First-principles data

At the r2SCAN level, Zn2AuRu [No. 225] shows a density of 12.57 g/cm³, a mean distance to the nearest neighbour of 2.640 Å, a lattice constant a of 6.096 Å and a mean distance from the Au site to its 8 nearest neighbours of 2.640 Å.
At the r2SCAN level, scandium polonide [No. 194] shows a density of 7.448 g/cm³, a mean distance to the nearest neighbour of 3.050 Å, a lattice constant a of 4.386 Å, a lattice constant c of 6.796 Å and a mean distance from the Po site to its 6 nearest neighbours of 3.050 Å. Measurements on ScPo (P63/mmc) find a = 4.206, c = 6.92 Å (diffraction).
At the r2SCAN level, zinc hexafluorosilicate [No. 225] shows a density of 3.404 g/cm³, a mean distance to the nearest neighbour of 1.729 Å, a lattice constant a of 7.397 Å and a mean distance from the Zn site to its 6 nearest neighbours of 2.010 Å.
At the r2SCAN level, tin diselenide [No. 20] shows a density of 4.269 g/cm³, a mean distance to the nearest neighbour of 2.544 Å, a lattice constant a of 6.040 Å, a lattice constant b of 12.41 Å, a lattice constant c of 11.49 Å and a mean distance from the Sn site to its 4 nearest neighbours of 2.553 Å. In the lab, SnSe2 (trigonal, P-3m1) shows a density of 6.01 g/cm³.
At the HSE06 level, AlGaB2As4 [No. 6] shows a density of 4.785 g/cm³, a mean distance to the nearest neighbour of 2.177 Å, a lattice constant a of 6.378 Å, a lattice constant b of 3.687 Å, a lattice constant c of 6.524 Å and a β of the conventional cell of 109.0 °.
According to r2SCAN, TiHfSb [I4mm] has a density of 9.643 g/cm³, a mean distance to the nearest neighbour of 2.952 Å, a lattice constant a of 3.609 Å, a lattice constant c of 9.207 Å and a mean distance from the Hf site to its 10 nearest neighbours of 3.007 Å.
At the r2SCAN level, In4Si3GeO14 [No. 6] shows a density of 5.291 g/cm³, a mean distance to the nearest neighbour of 1.732 Å, a lattice constant a of 4.982 Å, a lattice constant b of 7.705 Å, a lattice constant c of 7.302 Å and a β of the conventional cell of 109.8 °.
According to r²SCAN+rVV10, SnFeCd [No. 129] has a density of 8.015 g/cm³, a mean distance to the nearest neighbour of 2.769 Å, a lattice constant a of 4.312 Å, a lattice constant c of 6.395 Å and a mean distance from the Fe site to its 12 nearest neighbours of 2.876 Å.
According to HSE06, Ge3Se5O [No. 1] has a density of 4.513 g/cm³, a mean distance to the nearest neighbour of 2.174 Å, a lattice constant a of 6.001 Å, a lattice constant b of 6.173 Å, a lattice constant c of 7.149 Å and a mean distance from O to its 2 nearest neighbours of 1.775 Å.
At the r2SCAN level, Ag2SeS [Cm] shows a density of 6.550 g/cm³, a mean distance to the nearest neighbour of 2.484 Å, a mean distance from Se to its 3 nearest neighbours of 2.559 Å and a mean distance from S to its 3 nearest neighbours of 2.461 Å.
According to r2SCAN, Ga2SeSTe [No. 9] has a density of 4.554 g/cm³, a mean distance to the nearest neighbour of 2.387 Å, a lattice constant a of 10.26 Å, a lattice constant b of 10.21 Å, a lattice constant c of 7.216 Å and a β of the conventional cell of 133.2 °.
At the r2SCAN level, ordered Mg0.25Cd1.75C [No. 215] shows a density of 7.414 g/cm³, a mean distance to the nearest neighbour of 2.463 Å, a lattice constant a of 5.774 Å, a mean distance from Mg to its 4 nearest neighbours of 2.386 Å and a mean distance from Cd to its 4 nearest neighbours of 2.518 Å.
According to r2SCAN, ordered Al0.5In0.375Ga0.125 [No. 123] has a density of 5.401 g/cm³, a mean distance to the nearest neighbour of 2.968 Å, a lattice constant a of 3.156 Å, a lattice constant c of 16.12 Å and a mean distance from the Al site to its 12 nearest neighbours of 3.059 Å.
According to r²SCAN+D3(BJ), ClI [P21/c] has a density of 3.455 g/cm³, a mean distance to the nearest neighbour of 2.392 Å, a lattice constant a of 7.770 Å, a lattice constant b of 5.566 Å, a lattice constant c of 7.806 Å and a β of the conventional cell of 112.4 °. In experiments on ClI (α, P21/c), the density is 3.86 g/cm³ (273 K).
According to r2SCAN, Sn2Al3RhZr3 [No. 189] has a density of 6.620 g/cm³, a mean distance to the nearest neighbour of 2.681 Å, a lattice constant a of 7.035 Å, a lattice constant c of 4.067 Å and a mean distance from the Zr site to its 11 nearest neighbours of 3.084 Å.
According to r2SCAN, rock-salt titanium carbide (+0.75% uniaxial strain along [001]) has a density of 4.885 g/cm³, a mean distance to the nearest neighbour of 2.161 Å, a shortest distance from C to its first shell of neighbours of 2.161 Å, a longest distance from C to its first shell of neighbours of 2.180 Å and a mean transverse strain of -0.152 %. In experiments on unstrained TiC (cubic, Fm-3m), the density is 4.94 g/cm³ (single crystal, 298 K).